Simulation summary

Task: estimate the r2SCAN result for hexagonal YSi2 (uniaxial strain ε = +1.6% along [0001]) (remark: doubtful).
Answer: energy relative to the unstrained cell 1.920 meV/atom

Task: estimate the r2SCAN result for Y6P3TeSe2 (space group C2/m) (constrained to the Sc6P3TeSe2 lattice).
Answer: mean distance to the nearest neighbour 2.668 Å and mean distance from the Y site to its 6 nearest neighbours 2.736 Å

Q: What does PBEsol give for Ta2Zr2GeSi (space group P4mm)?
A: The formation energy is -0.34 eV/atom.

Task: estimate the revTPSS result for Ag3AsO4 (space group R3c).
Answer: calculated band gap 0.16 eV
Measurements on Ag3AsO4 (P-43n) find a band gap of 1.6 eV (powder).

Q: What does r2SCAN+rVV10 give for LaCo2As2 (space group Fmmm)?
A: The volume is 17.0 Å³/atom.
Experimentally, LaCo2As2 (I4/mmm) has a volume of 17.21 Å³/atom (298 K, diffraction).

Task: estimate the LDA result for W2TaVC4 (space group R-3m).
Answer: density of states within about 0.2 eV of the Fermi level 0.487 states/eV per atom

Q: What does B3LYP give for MgLa2SnO6 (space group R-3)?
A: The calculated smallest direct gap is 6.158 eV.

Q: What does r2SCAN+D3(BJ) give for Be3Zn3S5Se (space group P3m1)?
A: The mean electronic relative permittivity is 5.322, the long-wavelength refractive index (mean over directions) is 2.307 and the birefringence (extraordinary less ordinary index) is 0.031.